Simulation summary

Calculations on a neutral vacant oxygen site (site 7 of 8) in HfTi2GeO8 (Pm, monoclinic) (periodic cell with 24 atoms) with DD-PBE0 yield a calculated widest gap near the Fermi level of 3.290 eV and a calculated gap between filled and empty levels of 2.589 eV.

Calculations on vanadium incorporated on the tungsten sublattice in WO3 (P4/nmm, tetragonal) (substitution level 1/8) with HSEsol yield a calculated widest gap near the Fermi level of 2.125 eV and a calculated gap between filled and empty levels of 0.000 eV. In experiments on undoped WO3 (P21/c), the band gap is 2.7 eV (indirect).

With HSE, we obtain for a neutral vacant cadmium site (site 4 of 4) in Cd4ZnSe2Te3 (Imm2, orthorhombic) (periodic cell with 30 atoms) (remark: doubtful: the moment doesn't fit the electron count, so bands are partly filled on this k-mesh) a calculated widest gap near the Fermi level of 1.051 eV, a calculated gap between filled and empty levels of 0.000 eV, a net spin moment of the cell of 1.444 μB and a largest spin moment on one atom of 0.285 μB.

With r²SCAN+D3(BJ)-ATM, we obtain for a neutral In vacancy (site 1 of 2) in In4Al3Sb7 (Imm2) (28-atom cell) a calculated widest gap near the Fermi level of 0.548 eV and a calculated gap between filled and empty levels of 0.000 eV.

Calculations on the neutral hydrogen interstitial in BaV2F6 (P-31m, trigonal) (periodic cell with 27 atoms) with HSE12 (remark: not the ground state) yield a calculated widest gap near the Fermi level of 2.882 eV, a calculated gap between filled and empty levels of 0.457 eV, a net spin moment of the cell of 17 μB and a largest spin moment on one atom of 2.424 μB.

With HSE, we obtain for S substituting for O in NiO (R-3m) (1 in 14) a calculated widest gap near the Fermi level of 4.068 eV, a calculated gap between filled and empty levels of 4.068 eV, a net spin moment of the cell of 0.000 μB and a largest spin moment on one atom of 1.705 μB. In experiments on undoped NiO (R-3m), the band gap is 4.0 eV (powder, O K-edge x-ray emission and absorption).

Calculations on sodium incorporated on the potassium sublattice in KCuC2 (P42/mmc, tetragonal) (substitution level 1/8) with MS1 yield a calculated widest gap near the Fermi level of 2.008 eV and a calculated gap between filled and empty levels of 2.008 eV.

With B1WC, we obtain for Mn substituting for Li (6-fold site) in Cs2Li3At5 (C2/m) (1 in 9) a calculated widest gap near the Fermi level of 2.087 eV, a calculated gap between filled and empty levels of 1.169 eV, a net spin moment of the cell of 6 μB and a largest spin moment on one atom of 4.851 μB.

With HISS, we obtain for Y2Sc3InN6 (P2/m) a calculated widest gap near the Fermi level of 2.167 eV and a calculated gap between filled and empty levels of 2.167 eV.

Calculations on a neutral vacant tellurium site (site 2 of 7) in Cd2Zn5Te7 (R3m, rhombohedral) (periodic cell with 42 atoms) with HSE12 yield a calculated widest gap near the Fermi level of 2.041 eV and a calculated gap between filled and empty levels of 2.041 eV.

Calculations on TiO2-II with SCAN0 yield a calculated widest gap near the Fermi level of 5.265 eV and a calculated gap between filled and empty levels of 5.265 eV. As measured, TiO2 (Pbcn) has a band gap of 3.18 eV (powder, nanostructure, valence-loss EELS and UV-VIS diffuse reflectance).

With WC, we obtain for a neutral potassium self-interstitial in KGeVCl6 (P312, trigonal) (periodic cell with 27 atoms) a calculated widest gap near the Fermi level of 1.326 eV and a calculated gap between filled and empty levels of 0.000 eV.

Calculations on nickel incorporated on the tungsten sublattice in scheelite-type BaWO4 (substitution level 1/8) with HISS (remark: doubtful) yield a calculated widest gap near the Fermi level of 2.925 eV.

Calculations on germanium incorporated on the silicon sublattice in beta-K2SO4-type Ba2SiO4 (substitution level 1/4) with vdW-DF-cx yield a calculated widest gap near the Fermi level of 4.596 eV and a calculated gap between filled and empty levels of 4.596 eV.

Calculations on S substituting for P (site 2 of 4) in a sheet of SiP2 (1 in 32) with N12 yield a calculated widest gap near the Fermi level of 1.443 eV and a calculated gap between filled and empty levels of 0.000 eV.

With HISS, we obtain for Fe substituting for Mo in a sheet of ZnMoF6 (1 in 4) (remark: doubtful) a calculated widest gap near the Fermi level of 1.829 eV.

Calculations on Y2C3N6 (P-1, triclinic) with HSE yield a calculated widest gap near the Fermi level of 3.526 eV and a calculated gap between filled and empty levels of 3.526 eV.

Calculations on Cd substituting for Zn in Zn4B6O13 (I-43m) (1 in 8) with optB88-vdW yield a calculated widest gap near the Fermi level of 3.326 eV and a calculated gap between filled and empty levels of 3.326 eV. Experiment gives undoped Zn4B6O13 (I-43m) a band gap of 5.82 eV (powder, absorption spectroscopy).

With DFT-LDA, we obtain for a neutral vacant sodium site in NaY2AgSe4 (P2/m, monoclinic) (periodic cell with 32 atoms) a calculated widest gap near the Fermi level of 1.557 eV and a calculated gap between filled and empty levels of 0.000 eV.

Calculations on a neutral cadmium-on-magnesium antisite defect in MgCd2ZnO4 (P2/m, monoclinic) (periodic cell with 32 atoms) with DD-RSH-CAM yield a calculated widest gap near the Fermi level of 2.921 eV and a calculated gap between filled and empty levels of 2.921 eV.

Calculations on a neutral lead self-interstitial in Pb4CdS5 (Immm, orthorhombic) (periodic cell with 30 atoms) with MS0 yield a calculated widest gap near the Fermi level of 0.420 eV and a calculated gap between filled and empty levels of 0.420 eV.

Calculations on CaF2 (Pnma, orthorhombic) with GAM yield a calculated widest gap near the Fermi level of 7.816 eV and a calculated gap between filled and empty levels of 7.816 eV. In the lab, CaF2 (Fm-3m) shows an optical gap of 11.11 eV (single crystal, synchrotron normal-incidence reflectance).

Calculations on Nb substituting for Hf in Ba3Hf2ZrO9 (P-3m1) (1 in 6) with BEEF-vdW yield a calculated widest gap near the Fermi level of 3.074 eV and a calculated gap between filled and empty levels of 0.000 eV.

Calculations on wurtz-stannite Cu2HgSiS4 with OFR2 yield a calculated widest gap near the Fermi level of 0.509 eV and a calculated gap between filled and empty levels of 0.509 eV.

Calculations on wolframite-type ZnMoO4 with RS-DDH yield a calculated widest gap near the Fermi level of 3.798 eV and a calculated gap between filled and empty levels of 3.798 eV. When it is measured, the band gap is 3.17 eV (powder, diffuse reflectance).

With vdW-DF-cx, we obtain for a neutral nitrogen self-interstitial in Ga2AlBN4 (P-42m, tetragonal) (periodic cell with 32 atoms) (remark: doubtful) a calculated widest gap near the Fermi level of 0.767 eV.

With GGA-PBEsol, we obtain for a neutral S vacancy (site 2 of 3) in HfSn3S7Se (R3m) (24-atom cell) a calculated widest gap near the Fermi level of 0.213 eV and a calculated gap between filled and empty levels of 0.213 eV.

Calculations on Ca6SnO8 (Fm-3m) with HSE yield a calculated widest gap near the Fermi level of 4.864 eV and a calculated gap between filled and empty levels of 4.864 eV.

Calculations on As substituting for S in a sheet of SnSSe (1 in 12) with GGA-PBEsol (remark: doubtful) yield a calculated widest gap near the Fermi level of 0.488 eV.

Calculations on a neutral Tl vacancy (5-fold site) in Fr2Tl3I5 (C2/m) (30-atom cell) with HSE yield a calculated widest gap near the Fermi level of 3.534 eV and a calculated gap between filled and empty levels of 0.000 eV.

With HSE, we obtain for the neutral fluorine interstitial in In2GaBP4 (Pm, monoclinic) (periodic cell with 32 atoms) a calculated widest gap near the Fermi level of 1.166 eV and a calculated gap between filled and empty levels of 0.000 eV.

With HSE, we obtain for LiHSe (Cc) a calculated widest gap near the Fermi level of 3.838 eV and a calculated gap between filled and empty levels of 3.838 eV.